Simulation summary

Compound	Symmetry	Case	experiment	Theory	Remark	Calculated band gap [eV]
cubic BP	-	under biaxial strain of -3% in the (110) plane	unstrained BP (F-43m): band gap 2.0 eV (298 K)	TM	-	0.49
calcium silver phosphide (CaAg4P2)	#65	under biaxial strain of -0.8% in the (001) plane	-	r²SCAN	-	0.00
LiY2C3O9F	#187	-	-	LDA	-	3.93
coesite (SiO2)	-	under biaxial strain of +1% in the (010) plane	unstrained SiO2 (phase not stated): band gap 9.0 eV (300 K)	r²SCAN+D4	-	6.43
barium copper oxide (Ba3Cu2O5)	#71	-	-	HSE06	-	0.00
ordered In0.5Ga0.5S0.5Te0.25Se0.25	#6	-	-	HSE06	-	1.73
kesterite-type Cu2ZnSnS4	-	under biaxial strain of +2.4% in the (001) plane	-	HISS	-	2.01
Lu-In compound Lu2In	#194	-	-	HSE06	-	0.00
V-Cu compound VCu3	#221	-	-	HSE12	-	0.00
TiOsIn2	F-43m	-	-	PBEsol+DMFT	-	0.00
PbSi3C3Sn	#6	under biaxial strain of +2% in the (001) plane	-	HSE06	-	0.00
Ba2Zn2GePb	#38	-	-	AM05	-	0.00
ordered Hg0.2Zn0.8S	#82	under biaxial strain of +1.6% in the (001) plane	-	LDA	-	1.14
ordered AlP0.6As0.4	#160	under biaxial strain of +1.2% in the (0001) plane	-	PBEsol	-	1.31
BaCuAgSnGe	C2	on the lattice of BaAuAgSnGe	-	HSE06	-	0.00
D019 Ni3Sn	-	-2.4% axial strain in the [1-100] direction	unstrained Ni3Sn (P63/mmc): band gap 0 eV (metallic, no gap)	r²SCAN+SOC	-	0.00
La2Rh4NiPdB2	I4/mmm	-1.5% uniaxial strain along [001]	-	rev-vdW-DF2	-	0.00
KCuI2	I-42d	-	-	mBJ	-	2.76
Ti-Ir-Cu compound TiIrCu	#63	under an applied pressure of 5 GPa	-	HSE06	-	0.00
titanium zinc nitride (Ti2ZnN)	#194	under biaxial strain of +2% in the (0001) plane	-	HSE06	-	0.00
titanium tin carbide (TiSn3C4)	#160	-	-	PBEsol	-	0.99
Ag2WS4	I-42m	-	-	DD-r²SCANH	-	2.44
Hf-Zr-Mo-Rh compound HfZrMoRh	#216	-	-	HSE06	-	0.00
MgCd2SeTe2	#44	-	-	DD-RSH-CAM	-	2.24
cadmium arsenide (CdAs2)	#98	-1.5% axial strain in the [110] direction	unstrained CdAs2 (I4122): band gap 1.0 eV (approximate value, crystalline)	TM	-	0.40
beryllium mercury telluride (BeHg3Te4)	#215	-	-	HSE06	-	0.88
Ir-In compound Ir3In	#221	same cell size and shape as Pt3In	-	sX-LDA	-	0.00
In2TaNbO8	P2	+1.5% biaxial strain in the (010) plane, other dimensions held	-	HSE06	-	4.80
strontium indium silver selenide (SrInAgSe3)	#63	same cell size and shape as SrYAgSe3	-	HLE16	-	0.68
Ag2CdGeSe3Te	#8	under biaxial strain of +0.8% in the (010) plane	-	LDA	-	0.00
SnBrI3	#4	under an applied pressure of 2 GPa	-	HSE06+D3(BJ)	doubtful	2.31
ordered Mg0.25Cd0.75S0.5Se0.5	#160	under biaxial strain of -2% in the (0001) plane	-	DSH	-	1.08